When unstrained KAlSiO4 (P31c) is measured, the volume is 14.32 Å³/atom (diffraction).
Task: estimate the PET-OMat-S (machine-learned potential) result for KAlSiO4 (P31c) (-1% biaxial strain in the (0001) plane).
Answer: volume 14.7 Å³/atom

Q: What does MACE-MPA-0 (machine-learned potential) give for tetragonal CrFeGa2 (P4/mmm)?
A: The volume is 13.5 Å³/atom.

Q: What does PET-MAD-S 1.6 (machine-learned potential) give for monoclinic ordered AlP0.25As0.75 (Cm)?
A: The elastic Debye temperature is 412.2 K.

Q: What does PBE+D3(BJ) give for W3MoS8 (P-6m2)?
A: The lattice constant a is 3.152 Å, the lattice constant c is 24.22 Å, the density is 7.204 g/cm³ and the mean distance to the nearest neighbour is 2.406 Å.